Calculated properties

[MGGAC] orthorhombic LaCoC2 (space group Amm2), Rh-for-Co substitution, 1 in every 8 substituted: N(E) within ~0.4 eV of E_F = 0.377 states/eV per atom
[PBEsol+U] triclinic Ac2MnO2Se2 (space group P-1): largest on-site spin moment = 4.545 μ_B
[r²SCAN] Co8Cu (space group I4/mmm), neutral Co vacancy (next to 11 Co and 1 Cu), 27-atom cell: mean radial displacement of the defect's first coordination shell (positive outward) = -0.010 Å, largest displacement of a host atom = 0.059 Å
[PBEsol] CoNi3Al3 (space group Imm2), (110) surface, 10.5 Å film: N(E) within ~0.2 eV of E_F = 0.860 states/eV per atom, near-E_F spin polarization = -41.08 %, largest on-site spin moment = 1.136 μ_B
[PBEsol] hexagonal La3CoAl3Sn2(10-10) slab (space group P-62m), slab thickness = 12.8 Å: N(E) within ~0.2 eV of E_F = 0.710 states/eV per atom
[mBEEF] monoclinic Cu2CdGeS3Se(010) slab (space group Cm), slab thickness = 11.7 Å (remark: doubtful: it includes the strain energy of another functional's geometry): surface formation energy = 0.45 J m-2
[HSE06] cubic La2IrPd(110) slab (space group Fm-3m), slab thickness = 5.0 Å (remark: doubtful: it includes the strain energy of another functional's geometry): surface formation energy = 0.67 J m-2
[LDA] rhombohedral VTe2 (space group R3m), 2D form, 1L: net magnetization = 0.31 μB/atom
[HSE06] tetragonal CaIr2GaSi (space group P4/nmm): N(E) within ~0.2 eV of E_F = 0.242 states/eV per atom
[r2SCAN+rVV10] NbW2Mo3 (space group Cmmm): N(E) within ~0.4 eV of E_F = 0.444 states/eV per atom
[r²SCAN] LiYF4 (space group I41/a): volume per atom = 11.9 Å³ per atom; vs experiment: volume = 11.93 Å³/atom (diffraction)
[r²SCAN] PdCo2Ge2 (space group P4/mbm), (100) surface, 10.2 Å film (remark: doubtful): surface formation energy = 1.50 J m-2